Calculated properties

formula; space group; case; method; calculated Eg^dir [eV]; measured
rutile titanium dioxide; P4_2/mnm; (001)-oriented surface, 7.4 Å film; HSE06; 3.124; bulk TiO2 (rutile, P42/mnm): smallest direct gap 3.2 eV
orthorhombic germanium monosulfide; Pnma; atomically thin sheet, 2 layers; PBE0@PBE; 2.796; bulk GeS (Pnma): smallest direct gap 1.59 eV (single crystal, 295 K, photoreflectance)
ordered Sn0.4Ge0.6S0.4Te0.6; Cm; -; HSE06@PBE; 0.413; -
KO4Br; I4_1/a; (001)-oriented surface, 6.5 Å film; RPBE; 3.409; -